Calculated properties

According to PBEsol, Sc3InN4 in I4/mmm (+2% uniaxial strain along [001], other dimensions held) has an energy relative to the unstrained cell of 4.568 meV/atom and a uniaxial stress, positive in tension of 6.396 GPa.
At the PBEsol level, orthorhombic O4S3Y4 in Amm2, no. 38 shows a bulk modulus of 103 GPa.
According to HSE06, trigonal Ag2BaCaCu2 in P-3m1, no. 164 has a formation energy of -0.2 eV per atom.
According to r²SCAN, Na2LaScSeS3 in Pm (+2% biaxial strain in the (010) plane) (remark: without LO-TO splitting) has a highest zone-center phonon of 274 cm⁻¹.
At the HSE06 level, monoclinic Al8CaCdO14 in C2, no. 5 ([010] axis strained by +1.5%, remaining dimensions unchanged) shows a theoretical band gap of 5.0 eV.
According to PET-OMAD-S (machine-learned potential), trigonal Al3N6Sc2Y in P3m1, no. 156 has a volume of 10 Å³ per atom.
According to MACE-MPA-0+D3(BJ) (machine-learned potential), tetragonal Cu2MgO2Se2Sr2 in I4/mmm, no. 139 has a volume of 16 Å³ per atom.
According to PBEsol, monoclinic BaMgO6SrTe in Cm, no. 8 has a density of 6.098 g/cm³, a mean distance to the nearest neighbour of 2.103 Å, a lattice constant a of 9.813 Å, a lattice constant b of 5.667 Å, a lattice constant c of 5.676 Å and a β of the conventional cell of 125.3 °.
According to r²SCAN, Mg2SiO4 in P-3m1 (+2.4% uniaxial strain along [11-20]) has a volume of 11 Å³ per atom. As measured, unstrained Mg2SiO4 (Pnma) has a volume of 10.34 Å³/atom (296 K, diffraction).
According to r²SCAN, monoclinic Br2Cs2I4Th in C2/m, no. 12 has a mean electronic relative permittivity of 3.294 and a long-wavelength refractive index (mean over directions) of 1.815.
At the r²SCAN level, tetragonal Cd2GaKSe4 in I-4, no. 82 shows an electron effective mass of 0.15 electron masses.
At the PBEsol level, HfTiZn2 in P4mm (on the lattice of HfTiAg2) shows a density of states within about 0.2 eV of the Fermi level of 0.799 states/eV per atom and a mean Fermi velocity of 3.247 10⁵ m/s.
According to PBEsol, orthorhombic CdHgS3SeZn2 in Amm2, no. 38 ((100)-plane biaxial strain: +0.75%) has a lowest optical phonon at the zone centre (negative if imaginary) of 30.45 cm⁻¹.
According to PBEsol, cubic AlCuIrZr in F-43m, no. 216 has an elastic constant C44 of 45.20 GPa, a Poisson's ratio (Hill average) of 0.411, a longitudinal speed of sound in a polycrystal of 4.723 km/s, a transverse speed of sound in a polycrystal of 1.840 km/s and an elastic Debye temperature of 250.1 K.
According to r²SCAN, tetragonal CaCs2I4 in I4/mmm, no. 139 (ε_biax = +1.6% in the (001) plane, all other strains zero) has a mean distance to the nearest neighbour of 3.326 Å, a shortest distance from Ca to its first shell of neighbours of 3.114 Å and a longest distance from Ca to its first shell of neighbours of 3.117 Å.
At the SevenNet-0+D3(BJ) (machine-learned potential) level, hexagonal Ga4SSe3 in P63mc, no. 186 ((0001)-plane biaxial strain: -2.4%) shows a volume of 23 Å³ per atom.
At the PET-OMAD-S (machine-learned potential) level, orthorhombic Ag8CuNi in Cmmm, no. 65 (ε_biax = +3% in the (001) plane, all other strains zero) (remark: without LO-TO splitting) shows a highest zone-center phonon of 186 cm⁻¹.
According to PBE0, monoclinic As2Cs2Ga2O in C2/m, no. 12 (sheared by +2.25% between the [100] and [010] axes) has a theoretical smallest direct gap of 2.450 eV, an energy relative to the unstrained cell of 1.006 meV/atom and a shear stress of 0.533 GPa.
According to HSE06, rhombohedral BaBi2Hf in R-3m, no. 166 (ε_biax = +2% in the (0001) plane, all other strains zero) (remark: without LO-TO splitting) has a highest zone-center phonon of 120 cm⁻¹.
According to PET-MAD-S 1.6 (machine-learned potential), In4SnS3 in I4/mmm (on the lattice of In4GeS3) has a lowest optical phonon at the zone centre (negative if imaginary) of 27.10 cm⁻¹.
At the PET-OMat-S (machine-learned potential) level, CaBi2S4 in Cmcm shows a bulk modulus of 56 GPa.
At the PBEsol level, rhombohedral Cd3Mg2Se2Te3 in R3m, no. 160 shows a shear modulus (Hill average) of 13.37 GPa, a Young's modulus (Hill average) of 36.31 GPa, an elastic constant C11 of 64.32 GPa, an elastic constant C12 of 33.10 GPa and an elastic constant C13 of 29.77 GPa.
According to CAM-B3LYP, tetragonal CdMgS4Zn2 in I-42m, no. 121 has a volume of 22 Å³ per atom.
At the r²SCAN level, tetragonal LaMg6Zr in P4/mmm, no. 123 shows a phonon-limited resistivity at 300 K of 36 μΩ cm.